{"formula": "Fr2TeS2", "sg": "Cmc2_1", "case": "(110) surface plane, 12.8 Å thick layer", "xc": "hybrid DFT (HSE06)", "calculated energy gap [eV]": 2.45}
{"formula": "FeZrSb", "sg": "P6_3mc", "case": "(11-20) surface plane, 6.5 Å thick layer", "xc": "DFT (r2SCAN)", "remark": "doubtful", "vacuum work function [eV]": 3.99}
{"formula": "CuAgBiO4", "sg": "P-1", "xc": "DFT (r2SCAN)", "remark": "doubtful", "V/N [Å³/atom]": 12.5}
{"formula": "MnCaCsCl6", "sg": "C2", "case": "(100) surface plane, 3.5 Å thick layer", "xc": "DFT (LDA)", "CBM depth below vacuum [eV]": 5.65}
{"formula": "ZnNi4Ca2P3", "sg": "P-4m2", "case": "neutral vacant calcium site, cell size N_atoms = 30", "xc": "DFT (r2SCAN)", "avg. 1NN radial relaxation around the defect (+ outward, − inward) [Å]": -0.036, "greatest distance moved by any host atom [Å]": 0.172}
{"formula": "AuAgCs2Cl2Br4", "sg": "I4/mmm", "xc": "mBEEF", "electron band mass [m0]": 0.55}
{"formula": "ZnMgS2", "sg": "Pnma", "case": "(010) surface plane, 9.1 Å thick layer", "xc": "r2SCAN+D3(BJ)-ATM", "CBM depth below vacuum [eV]": 3.17}
{"formula": "PdSc3O", "sg": "Cmcm", "case": "nitrogen replacing oxygen, 1/6 substitution", "xc": "hybrid DFT (HSE06)", "substitutional energy [eV]": 2.18}
{"formula": "W5Ta4", "sg": "I4/mmm", "case": "(101) surface plane, 9.1 Å thick layer", "xc": "DFT-PBEsol", "calculated energy gap [eV]": 0.00}
{"formula": "Ga6PtSr", "sg": "P4/mmm", "case": "neutral gallium on the platinum site, cell size N_atoms = 32", "xc": "DFT (r2SCAN)", "remark": "doubtful", "electronic density of states near the Fermi level (within about 0.4 eV) [states/eV per atom]": 0.243}
{"formula": "Pb3Zr5Te", "sg": "P6_3/mcm", "case": "neutral vacant zirconium site (7-fold site), 36 atoms per supercell, pure elements as reference", "xc": "DFT (r2SCAN)", "energy of formation [eV]": 1.28}
{"formula": "In3As2Sb", "sg": "P-3m1", "case": "neutral indium on the arsenic site, 24 atoms per supercell, pure elements as reference", "xc": "hybrid DFT (HSE06)", "remark": "doubtful: it includes the strain energy of another functional's geometry", "energy of formation [eV]": 0.78}
{"formula": "Mo2SeS3", "sg": "Pm", "case": "atomically thin sheet, layer number N = 1", "xc": "GW (G0W0@PBEsol)", "calculated energy gap [eV]": 2.56, "measured": "Mo2SeS3 (alloy, P63/mmc): optical gap 1.79 eV (1 layer, photoluminescence)"}
{"formula": "AlIrTiMg", "sg": "F-43m", "case": "(110) surface plane, 4.4 Å thick layer", "xc": "DFT (r2SCAN)", "VBM depth below vacuum [eV]": 4.17}
{"formula": "Cd3S2Se", "sg": "Cc", "case": "(010) surface plane, 10.9 Å thick layer", "xc": "HSEsol", "CBM depth below vacuum [eV]": 4.26}
{"formula": "BaSrMg2Si2", "sg": "P4mm", "case": "P substituting for Si (site 2 of 2), 1 in 16", "xc": "DFT-PBEsol", "remark": "doubtful", "electronic density of states near the Fermi level (within about 0.4 eV) [states/eV per atom]": 0.269}
{"formula": "Mo2TaB2", "sg": "P4/mbm", "case": "(100) surface plane, 6.1 Å thick layer", "xc": "DFT (r2SCAN)", "vacuum work function [eV]": 4.41}
{"formula": "ZnTi6As2", "sg": "P-62m", "case": "(10-10) surface plane, 17.8 Å thick layer", "xc": "HSE12s", "electronic density of states near the Fermi level (within about 0.2 eV) [states/eV per atom]": 0.652}
{"formula": "Ag6AsPS6", "sg": "R3", "xc": "AM05", "calculated energy gap [eV]": 1.09}
{"formula": "MgCa2BaSi2O8", "sg": "P-3", "case": "antimony replacing silicon, 1/6 substitution", "xc": "DD-RSH-CAM", "calculated gap between the highest occupied and lowest unoccupied levels [eV]": 3.835, "net μ_spin per cell [μB]": 1, "highest spin magnetic moment among all atomic sites [μB]": 0.296}
{"formula": "Mo3V2Nb4", "sg": "P-3m1", "case": "(11-20) surface plane, 9.0 Å thick layer", "xc": "DFT-PBEsol", "vacuum work function [eV]": 4.60}
{"formula": "GaZnBa", "sg": "P-6m2", "case": "neutral native gallium interstitial, cell size N_atoms = 24", "xc": "DFT (r2SCAN)", "electronic density of states near the Fermi level (within about 0.4 eV) [states/eV per atom]": 0.669}
{"formula": "In2S3", "sg": "R-3c", "xc": "PET-OMAD-S (machine-learned potential)", "ΔHf [eV per atom]": -0.58, "measured": "In2S3 (I41/amd): formation enthalpy -85 kcal/mol (298 K)"}
{"formula": "Ni3MnMg2", "sg": "P6_3/mmc", "case": "(10-10) surface plane, 12.7 Å thick layer", "xc": "hybrid DFT (HSE06)", "remark": "doubtful", "vacuum work function [eV]": 3.83}